First-principles data

With HSE06+D3, we obtain for C28H16N2 (space group C2/c) (at 6 GPa) a calculated min. direct gap of 2.057 eV.

With r²SCAN+D3(BJ), we obtain for gold chloride (AuCl3) (space group P2_1/c) (biaxial ε∥ = +3%, (001) plane) a calculated min. direct gap of 1.510 eV.

In experiments on Ne (Fm-3m), the band gap is 21.69 eV (experimental value quoted from Haensel et al.). With TASK, we obtain for Ne (space group Im-3m) a calculated min. direct gap of 17.64 eV.

Calculations on zirconium tin platinum selenide (ZrSnPt2Se8) (space group P1) (biaxial ε∥ = -1%, (001) plane) with GW (G0W0@r²SCAN) yield a calculated min. direct gap of 1.366 eV.

With HLE17, we obtain for CsH3Cd2S2O10 (space group C2/m) (using the CsH3Cu2S2O10 cell parameters) a calculated min. direct gap of 4.725 eV.

Calculations on tungsten molybdenum selenide (WMo2Se6) (space group P-6m2) (biaxial ε∥ = -3%, (0001) plane) with DD-r²SCANH yield a calculated min. direct gap of 2.245 eV.

With GW (G0W0@r²SCAN), we obtain for potassium sodium bromide (K3Na2Br5) (space group I4/mmm) (using the K3In2Br5 cell parameters) a calculated min. direct gap of 6.417 eV.

Calculations on C6H14N4O6 (space group P21/c) with HSE06+D3 yield a calculated min. direct gap of 4.761 eV.

Calculations on scandium indium aluminum nitride (ScInAlN3) (space group P3m1) (-2.4% [0001] uniaxial strain) with DFT (PBEsol) yield a calculated min. direct gap of 1.052 eV.

Calculations on Fr4K2ICl5 (space group P-3m1) (at 2 GPa) with HSEsol yield a calculated min. direct gap of 4.336 eV.

Calculations on MgCdSeTe (space group R3m) (biaxial ε∥ = -2%, (10-10) plane) with HLE17 yield a calculated min. direct gap of 1.824 eV.

Calculations on C6F4I2 (space group P2_1/c) (biaxial ε∥ = -2%, (001) plane) with HSE06+D3 yield a calculated min. direct gap of 4.063 eV.